Formula  Space group  System  Functional  Volume in LDA [Å³ per atom]  Formation energy in LDA [eV per atom]  lab value
Mo6NiZn3N2  P21  compare: mixture  LDA  12.24  -0.361  -
FeSi-type OsSi  P213  compare: mixture  LDA  13.15  -0.400  volume 13.22 Å³/atom (diffraction), formation enthalpy -65.2 kJ/mol, or -0.338 eV/atom (298 K)
BiZn2Ta3O12  P-421m  compare: mixture  LDA  11.47  -2.424  -
Ca4Hf3Ta2N10  C2/m  compare: mixture  LDA  12.59  -1.740  -